Simulation summary

At the r²SCAN+U level, La$_{2}$Ti$_{2}$O$_{3}$Te$_{2}$ [I4/mmm] shows a V/N of 20.2 Å3/atom.
At the DFT-r2SCAN level, GeO$_{2}$ [I4/m] shows a V/N of 11.3 Å3/atom. Measurements on GeO2 (P42/mnm) find a volume of 9.21 Å³/atom (diffraction).